Q: What does r²SCAN give for tetragonal CrAl3 (I4/mmm)?
A: The atomic volume is 14.7 Å³ per atom.

Q: What does r2SCAN+U give for Sr2MnWO6 (C2/m)?
A: The atomic volume is 13.0 Å³ per atom.
In the lab, Sr2MnWO6 (P21/c) shows a volume of 12.92 Å³/atom (diffraction).

Task: estimate the r²SCAN result for NaCO2Cl (C2/m).
Answer: atomic volume 18.4 Å³ per atom

Q: What does r2SCAN+rVV10 give for tetragonal Rb2MgSnTe4 (I-42m)?
A: The atomic volume is 35.7 Å³ per atom.

Q: What does r2SCAN+rVV10 give for rhombohedral HfHSBr (R3m)?
A: The atomic volume is 17.7 Å³ per atom.

Q: What does r2SCAN+rVV10 give for monoclinic RbCeGeS4 (P21/m)?
A: The atomic volume is 26.7 Å³ per atom.

Task: estimate the r²SCAN result for hexagonal Sc3InC2 (P63/mmc).
Answer: atomic volume 17.2 Å³ per atom

Q: What does r²SCAN give for cubic Mn2CrSi (Fm-3m)?
A: The atomic volume is 13.5 Å³ per atom.